DFT results

Compound; Symmetry; Theory; Volumetric elastic modulus [GPa]; Shear modulus [GPa]; Young's modulus (Y) [GPa]; measured
CsOs3O9; No. 191; DFT (r2SCAN); 202; 111; 282; -
Cs4MgBr6; No. 167; DFT (r2SCAN); 13; 8; 19; -
Li2NiF4; I4/mmm; r2SCAN+U; 72; 42; 106; -
layered LiCoO2; R-3m; r2SCAN+rVV10; 169; 106; 263; bulk modulus 149.2 GPa, shear modulus 80 GPa (pulse-echo ultrasound), Young's modulus 191 GPa (nanoindentation)
Chevrel-phase Mo3Te4; -; r2SCAN+rVV10; 43; 15; 41; -
K2TiH6; No. 189; r2SCAN+rVV10; 43; 29; 71; -
ScP3O8F2; No. 1; DFT (r2SCAN); 35; 22; 54; -
cubic TaC; -; DFT (r2SCAN); 341; 232; 567; bulk modulus 283 GPa (rock salt, single crystal, from measured single-crystal elastic constants), shear modulus 220 GPa (B1, 300 K), Young's modulus 550 GPa
LBO (LiB3O5); -; DFT (r2SCAN); 88; 49; 125; -
NaCuH3; No. 221; DFT (r2SCAN); 74; 50; 123; -
InI; No. 63; r2SCAN+rVV10; 19; 11; 27; -
NdCdOBr3; No. 164; r2SCAN+rVV10; 28; 14; 37; -
chalcopyrite AgGaSe2; I-42d; DFT (r2SCAN); 57; 17; 47; bulk modulus 54.8 GPa (chalcopyrite)
MgNi3B2; No. 180; DFT (r2SCAN); 208; 97; 252; -
Ti3Ir2PdGa3; No. 189; DFT (r2SCAN); 185; 86; 224; -
Tl2HgS2; P21/c; DFT (r2SCAN); 17; 6; 17; -
CsRbI3; No. 8; r2SCAN+rVV10; 11; 6; 14; -
NbS; P-6m2; DFT (r2SCAN); 189; 106; 267; -
KCO2(NO3); No. 1; DFT (r2SCAN); 8; 5; 12; -
CaSiF6; No. 148; DFT (r2SCAN); 12; 20; 38; -
Ca2P2O7; No. 12; DFT (r2SCAN); 99; 47; 121; -
Eu2SnCl6; P-62m; r2SCAN+rVV10; 48; 19; 50; -
NaAlI4; No. 82; r2SCAN+rVV10; 7; 2; 4; -
Hg3Te2I2; C2; r2SCAN+rVV10; 19; 7; 18; -